According to DFT (PBE), a neutral V_In center in L12 InAg3 (32-atom host supercell) (remark: doubtful) has a mean density of states in a window of roughly ±0.4 eV centred on E_F of 0.280 states/eV per atom.
According to DFT (PBE), the (110) facet of L10 FeNi (slab thickness = 7.0 Å) has a mean density of states in a window of roughly ±0.2 eV centred on E_F of 1.033 states/eV per atom and a highest spin moment of any atom of 2.927 Bohr magnetons.
According to DFT (PBE), the (001) surface of Co2GeSi (P21) (13.7 Å film) has an average nearest-neighbour interatomic distance of 2.315 angstrom, a separation of the film's two opposite outermost atomic planes of 12.98 angstrom and a shortest interatomic distance of 2.225 angstrom.
According to DFT (LDA), cubic YB12 (Fm-3m) (remark: doubtful) has a mean density of states in a window of roughly ±0.4 eV centred on E_F of 0.076 states/eV per atom.
At the SevenNet-0 (machine-learned potential) level, TaN (I41md) shows a Voigt–Reuss–Hill shear modulus of 148.3 GPa, an E_VRH of 387.7 GPa, an elastic tensor component C11 of 583.3 GPa, an elastic tensor component C12 of 251.6 GPa, an elastic tensor component C13 of 216.8 GPa and an elastic tensor component C33 of 499.7 GPa. As measured, TaN (hcp) has a Young's modulus of 575.6 GPa.
At the PBE+D3(BJ) level, an ultrathin sheet of monoclinic SnVS4 (P2/m) (1 ML) shows a magnetization M of 0.12 Bohr magnetons per atom.
At the DFT (r2SCAN) level, the (11-20) surface of MnSb (P63/mmc) (8.0 Å film) shows a surface formation energy of 0.87 J m-2.
At the DFT (PBEsol) level, double perovskite WCa3O6 shows a calculated bandgap of 3.16 eV. In the lab, it shows a band gap of 3.6 eV (powder, diffuse reflectance).
At the DFT (r2SCAN) level, Se substituting for N in TaNbCN (P3m1) (25% Se) (remark: doubtful: the average over energy may be far from the value at the Fermi level itself, and can even change the other way) shows a mean density of states in a window of roughly ±0.4 eV centred on E_F of 0.440 states/eV per atom.
According to DFT (PBEsol), an Al_Si center (next to 6 Co, 1 Ru and 6 Si) in rhombohedral Co3RuSi4 (R3) (dopant: Al, 6.25%) (remark: doubtful) has a mean density of states in a window of roughly ±0.4 eV centred on E_F of 0.552 states/eV per atom and a spin polarization near the Fermi level of -22.64 %.
At the DFT (PBEsol) level, the (0001) facet of ilmenite-type TiMgO3 (slab thickness = 13.9 Å) shows a surface formation energy of 1.11 J m-2.
According to DFT (PBEsol), Pd substituting for Ag (site 1 of 2) in ε-Ag3Sn (Pmmn) (1 in 24) has a mean density of states in a window of roughly ±0.4 eV centred on E_F of 0.271 states/eV per atom.
At the DFT (PBEsol) level, cubic RuAl3Sc4 (Im-3m) (remark: doubtful) shows a mean density of states in a window of roughly ±0.4 eV centred on E_F of 0.451 states/eV per atom.
According to HSE06@PBE, an ultrathin sheet of trigonal GaInSe2 (P-3m1) (2 ML) has a calculated bandgap of 1.73 eV.
At the DFT (PBE) level, the (110) facet of fluorite-type LaH2 (Fm-3m) (slab thickness = 4.0 Å) shows a mean density of states in a window of roughly ±0.2 eV centred on E_F of 0.437 states/eV per atom.
According to DFT (PBE), the (100) facet of orthorhombic Bi2Se3 (Pnma) (slab thickness = 5.8 Å) has a valence band maximum below the vacuum level of 5.52 eV.
According to HSE06@PBE, a sheet of Janus SnSSe (P3m1) (5 layers) (remark: doubtful) has an electron affinity χ of 4.85 eV.
According to r²SCAN+SOC, the (001) facet of ζ-Fe2N-type W2C (slab thickness = 5.2 Å) (remark: doubtful) has a mean density of states in a window of roughly ±0.2 eV centred on E_F of 0.345 states/eV per atom.
According to HSE06@PBE, the (111) facet of Si (H-terminated 15.8 Å slab) has an electron affinity χ of 3.57 eV.
According to PBE+D3(BJ), an ultrathin sheet of 1T-SnSe2 (4 ML) has an average nearest-neighbour interatomic distance of 2.726 angstrom, a z_max − z_min of the atomic positions of 21.28 angstrom and an average interlayer distance d of 6.029 angstrom.
At the DFT (PBEsol) level, the (110) facet of orthorhombic AlCuTa2 (Pmmm) (slab thickness = 9.2 Å) shows a surface formation energy of 2.29 J m-2.
At the hybrid DFT (HSE06) level, the (100) facet of matlockite-type BaHCl (slab thickness = 6.6 Å) shows an electron affinity χ of 1.13 eV.
According to MACE-MPA-0 (machine-learned potential), a neutral O vacancy (site 2 of 3) in Cd3Zn2O5 (R-3m) (30-atom cell, from the pure elements) has an energy of formation of 3.56 eV.
At the hybrid DFT (HSE06) level, an ultrathin sheet of ScSb3SeTe5 (remark: doubtful) shows a valence band maximum below the vacuum level of 5.11 eV.
According to MACE-MPA-0 (machine-learned potential), the (11-20) facet of trigonal CuCdS2 (P3m1) (slab thickness = 5.7 Å) has a surface formation energy of 0.28 J m-2.
At the revPBE level, the (10-10) surface of CoZn (P6/mmm) (11.3 Å film) shows a work function φ of 4.12 eV.
According to PBEsol+D3(BJ), a neutral Mg vacancy in MgAl2S4 (Pnma) (28-atom cell, from the pure elements) (remark: doubtful: it includes the strain energy of another functional's geometry) has an energy of formation of 6.13 eV.
According to DFT (PBE), the (110) facet of tetragonal NiCoFe2 (P4/mmm) (slab thickness = 4.1 Å) has a work function φ of 4.74 eV.
At the rev-vdW-DF2 level, the (110) facet of rock-salt InP (slab thickness = 3.9 Å) shows a mean density of states in a window of roughly ±0.2 eV centred on E_F of 0.322 states/eV per atom.
At the SevenNet-0 (machine-learned potential) level, a Si_As center (next to 4 In) in trigonal GaIn2As2Sb (P3m1) (1 in every 8 substituted) shows a substitutional energy of 0.93 eV.
According to DFT (PBEsol), a neutral V_S center (site 2 of 5) in a sheet of Ti3S5Se (27-atom host supercell) (remark: doubtful) has a work function φ of 5.42 eV.
At the DFT (PBE) level, CoNiB2 (Amm2) shows a mean density of states in a window of roughly ±0.2 eV centred on E_F of 0.528 states/eV per atom and an average v_F of 3.220 10⁵ m/s.